Computed values

At the CHGNet 0.3.0 (machine-learned potential) level, Ba2BiTaO6 (space group R-3) (+3% biaxial strain in the (10-10) plane, other dimensions held) shows a strain energy of 19.93 meV/atom and a mean biaxial stress (tension positive) of 6.540 GPa. According to PBE, BaPbZrNbO₆ (space group P4₂/mmc, no. 131) has a D(E) averaged from about 0.4 eV below to about 0.4 eV above EF of 0.267 states/eV per atom. According to LDA, BaPb₃ (space group R-3m, no. 166) (uniaxial [0001] strain of +1%) has a mean transverse normal strain of -0.283 %. According to PET-OMat-S (machine-learned potential), InGa₂N₃ (space group P3m1, no. 156) (biaxially strained by -2% in the (0001) plane) has a volume of 12.8 Å³ per atom. According to r2SCAN, MgRh₂Al (space group Fm-3m, no. 225) has a frequency of the lowest Γ-point optical mode (negative values denote imaginary frequencies) of 200.1 cm^-1. According to PBE+D3(BJ), TiVS₂Se₂ (space group P3m1, no. 156) has a volume of 18.8 Å³ per atom. At the PBE level, defect chalcopyrite zinc gallium sulfide (space group I-4, no. 82) (biaxially strained by +1% in the (001) plane) shows an electron effective mass m* of 0.22 m_0. According to PBEsol, Pb₂MgSn₂Te₅ (space group P4mm, no. 99) has a computed band gap of 0.00 eV. According to PBEsol, B2 TiRu (under 3 GPa) (remark: without LO-TO splitting) has a highest Γ-point phonon frequency of 238 cm^-1. At the PBEsol level, TiAl (space group P-6m2) (-1.6% biaxial strain in the (11-20) plane) (remark: without LO-TO splitting) shows a highest Γ-point phonon frequency of 357 cm^-1. According to PBEsol, RbCeOSe (space group Pmm2, no. 25) has a D(E) averaged from about 0.2 eV below to about 0.2 eV above EF of 1.496 states/eV per atom, an average Fermi velocity of 0.415 10⁵ m/s, a spin polarization near EF of 97.98 % and a maximum local spin moment of 0.761 μB. According to PBEsol, Hf₃SnO₈ (space group P-4m2, no. 115) (under 2 GPa) has a volume of 10.9 Å³ per atom. At the PBEsol level, magnesium germanium nitride (MgGeN₂) (space group R-3m, no. 166) shows a mass per unit volume of 5.487 g/cm3, an average distance from each atom to its closest neighbor of 2.079 Å, a cell parameter a of 2.964 Å, a lattice constant c of 14.91 Å and a shortest Mg nearest-neighbor distance of 2.195 Å. In the lab, MgGeN2 (Pna21) shows a density of 4.41 g/cm³ (X-ray density, X-ray powder diffraction). According to MACE-MPA-0 (machine-learned potential), TiO2(B) (space group C2/m) (+2.4% biaxial strain in the (010) plane, other dimensions held) has a strain energy of 15.45 meV/atom and a mean biaxial stress (tension positive) of 7.903 GPa. At the SevenNet-0 (machine-learned potential) level, Ti₃Ir₃GeSi₂ (space group P-6, no. 174) shows a formation enthalpy of -0.92 eV atom⁻¹. According to PBE, NaLiTa2O6 (space group R3) has a bulk modulus of 107 GPa. According to RPBE, LaNi2P2 (space group I4/mmm) has a D(E) averaged from about 0.2 eV below to about 0.2 eV above EF of 0.366 states/eV per atom. At the PBE+D3(BJ) level, Hg₃Bi₂S₂Cl₈ (space group C2/m, no. 12) (biaxially strained by -2% in the (001) plane) shows a computed min. direct gap of 3.048 eV. Experimentally, unstrained Hg3Bi2S2Cl8 (C2/m) has a band gap of 3.26 eV (optical measurement). At the LDA level, 1T-titanium(IV) selenide (biaxially strained by -1.2% in the (0001) plane) shows a frequency of the lowest Γ-point optical mode (negative values denote imaginary frequencies) of 144.4 cm^-1. At the SevenNet-l3i5 (machine-learned potential) level, hexagonal YPdAl shows a formation enthalpy of -0.89 eV atom⁻¹. According to SevenNet-l3i5+D3(BJ) (machine-learned potential), GeSi₅N₈ (space group I-4, no. 82) (biaxially strained by +2% in the (110) plane) has a strain energy of 12.43 meV/atom and a mean biaxial stress (tension positive) of 9.811 GPa. According to CHGNet 0.3.0 (machine-learned potential), Nb₃WO₈ (space group Cmmm, no. 65) (biaxially strained by +1.5% in the (100) plane) (remark: doubtful: it relaxed to a cell whose proportions differ from the given one's by over 8%) has a volume of 12.7 Å³ per atom. According to PBE, TiRuO₄ (space group Cmmm, no. 65) (biaxially strained by -1.5% in the (100) plane) has a computed band gap of 0.00 eV. According to rev-vdW-DF2, boron nitride (BN) (space group P-6m2, no. 187) (biaxially strained by -1.5% in the (0001) plane) has a strain component in the direction normal to (0001) of -0.094 %. According to PBEsol, a free-standing 2D crystal of lead monoselenide (PbSe) has an IP of 4.42 eV. According to PBEsol, a free-standing 2D crystal of GeSSe (under an in-plane biaxial strain of +1.5%) (remark: without LO-TO splitting) has a highest Γ-point phonon frequency of 366 cm^-1. According to PBE, Ti₄W₃IrSi₈ (space group Pm, no. 6) (remark: doubtful: it includes the strain energy of another functional's geometry) has a formation enthalpy of -0.34 eV atom⁻¹. According to AM05, TaWTiN3 (space group P-62m) (remark: doubtful: it includes the strain energy of another functional's geometry) has an energy relative to the ordered P-6 structure of 2.878 meV/atom. According to r2SCAN, Ba₃Ni₂O₅F₂ (space group I4/mmm, no. 139) has a maximum local spin moment of 1.150 μB. According to PBE, AgPd₂Sn (space group F-43m, no. 216) has a formation enthalpy of -0.26 eV atom⁻¹. According to WC, orthorhombic nickel monogermanide has a D(E) averaged from about 0.2 eV below to about 0.2 eV above EF of 0.330 states/eV per atom. According to PBEsol, corundum-type In2O3 (space group R-3c) has a cell parameter a of 5.512 Å, a lattice constant c of 14.54 Å, a mass per unit volume of 7.231 g/cm3 and an average distance from each atom to its closest neighbor of 2.131 Å. In the lab, it shows a = 5.49, c = 14.52 Å (corundum type) and a density of 7.311 g/cm³ (hexagonal).